Crystal; Space group; Method; Bulk modulus B0 [GPa]; experiment
cubic O3SrTi; Pm-3m; PBEsol; 186; bulk modulus = 174.1 GPa (adiabatic)
In4SbP3; P-43m; PET-OMAD-S (machine-learned potential); 57; -
Cs-I; -; LDA; 3; bulk modulus = 2.1 GPa (corrected to 0 K and for zero-point phonon effects)
GaAlO3; R3; PBEsol; 189; -
Y3AlF12; Im-3m; SevenNet-l3i5 (machine-learned potential); 81; -
Ca2O6SnTi; R3; MACE-MPA-0+D3(BJ) (machine-learned potential); 135; -
ordered SnSe1.75S0.25; R3m; PET-OMat-S (machine-learned potential); 32; -
HfZrTiSiO8; I-4m2; MACE-MPA-0+D3(BJ) (machine-learned potential); 207; -